## orthorhombic Al$_4$P$_2$AsSb (space group Pmm2)
GFN1-xTB (tight binding) results
G$_{Hill}$: 28.23 GPa
Hill-averaged Young's modulus: 74.53 GPa
VRH Poisson's ratio: 0.320
hardness (Vickers, empirical estimate): 4.262 GPa
longitudinal wave velocity of the polycrystalline aggregate: 5.580 km s⁻¹
transverse elastic wave velocity in the polycrystal: 2.870 km s⁻¹

## monoclinic HgCd$_7$S$_6$Se$_2$ (space group Cm)
SevenNet-l3i5+D3(BJ) (machine-learned potential) results
G$_{Hill}$: 12.25 GPa
Hill-averaged Young's modulus: 34.23 GPa

## Zn2SnGeO6 (space group R3)
SevenNet-0 (machine-learned potential) results
G$_{Hill}$: 74.88 GPa
Hill-averaged Young's modulus: 197.7 GPa
stiffness matrix element C11: 312.9 GPa
stiffness matrix element C12: 153.5 GPa
stiffness matrix element C13: 118.6 GPa
stiffness matrix element C33: 257.6 GPa

## La2Y3LuO9 (space group Cm)
SevenNet-0 (machine-learned potential) results
G$_{Hill}$: 46.54 GPa
Hill-averaged Young's modulus: 124.1 GPa
VRH Poisson's ratio: 0.333
longitudinal wave velocity of the polycrystalline aggregate: 5.375 km s⁻¹
transverse elastic wave velocity in the polycrystal: 2.688 km s⁻¹
Debye temperature Θ$_D$ from the average sound velocity: 365.3 K

## tetragonal W$_2$CrO$_9$ (space group P4/mmm)
PET-OMat-S (machine-learned potential) results
G$_{Hill}$: 106.6 GPa
Hill-averaged Young's modulus: 259.6 GPa
stiffness matrix element C11: 490.8 GPa
stiffness matrix element C12: 19.77 GPa
stiffness matrix element C13: -7.08 GPa
stiffness matrix element C33: 399.3 GPa

## rhombohedral ScAlGa$_2$O$_6$ (space group R3)
MACE-MPA-0 (machine-learned potential) results
G$_{Hill}$: 85.07 GPa
Hill-averaged Young's modulus: 222.2 GPa
stiffness matrix element C11: 336.0 GPa
stiffness matrix element C12: 155.5 GPa
stiffness matrix element C13: 113.0 GPa
stiffness matrix element C33: 295.9 GPa

## tetragonal KMnBi (space group P4/nmm)
PBEsol results
G$_{Hill}$: 14.25 GPa
Hill-averaged Young's modulus: 35.22 GPa
highest spin magnetic moment among all atomic sites: 3.856 μ_B
VRH Poisson's ratio: 0.236
longitudinal wave velocity of the polycrystalline aggregate: 2.691 km s⁻¹
experimental value: ordered moment 4.5 μB (powder, for Mn, 8.5 K, neutron diffraction)

## RhCo2Ag (space group P3m1)
PET-OMat-S (machine-learned potential) results
G$_{Hill}$: 64.53 GPa
Hill-averaged Young's modulus: 170.6 GPa
stiffness matrix element C11: 278.3 GPa
stiffness matrix element C12: 126.5 GPa
stiffness matrix element C13: 92.16 GPa
stiffness matrix element C33: 263.0 GPa

## monoclinic Cu$_2$In$_2$SSe$_3$ (space group C2)
PET-OMAD-S (machine-learned potential) results
G$_{Hill}$: 20.72 GPa
Hill-averaged Young's modulus: 56.00 GPa

## LaScAl2O6 (space group P-3m1)
MACE-MPA-0+D3(BJ) (machine-learned potential) results
G$_{Hill}$: 63.44 GPa
Hill-averaged Young's modulus: 167.8 GPa
stiffness matrix element C11: 194.4 GPa
stiffness matrix element C12: 119.8 GPa
stiffness matrix element C13: 138.4 GPa
stiffness matrix element C33: 268.1 GPa

## cubic ZrPtSi (space group F-43m), on the lattice of TiPtSi
r2SCAN results
G$_{Hill}$: 85.33 GPa
Hill-averaged Young's modulus: 231.7 GPa
stiffness matrix element C11: 364.8 GPa
stiffness matrix element C12: 224.6 GPa
stiffness matrix element C44: 97.33 GPa

## zinc-blende InSb (space group F-43m)
r2SCAN results
G$_{Hill}$: 22.41 GPa
Hill-averaged Young's modulus: 57.36 GPa
stiffness matrix element C11: 63.37 GPa
stiffness matrix element C12: 33.41 GPa
stiffness matrix element C44: 29.36 GPa
VRH Poisson's ratio: 0.280
experimental value: shear modulus 22.1 GPa (isotropic average of measured elastic constants), Young's modulus 61.9 GPa (zincblende, isotropic polycrystal average), C11 67.2 GPa (zincblende, 298 K), C12 36.7 GPa (zincblende, 298 K), C44 30 GPa (cubic, single crystal, 298 K, adiabatic), Poisson's ratio 0.27 (sphalerite)